Simulation summary

1. Pt6Ag2Zn in Fmmm, orthorhombic, +1.2% isotropic strain within the (001) plane: DFT (PBEsol) volume per atom 15 Å³/atom
2. C3H8ClNO4 in P21/c, monoclinic, at 2 gigapascals: r²SCAN+D3(BJ) volume per atom 8 Å³/atom; vs experimental value: C3H8ClNO4 (P21/c) at ambient pressure: volume = 9.71 Å³/atom (293 K, diffraction)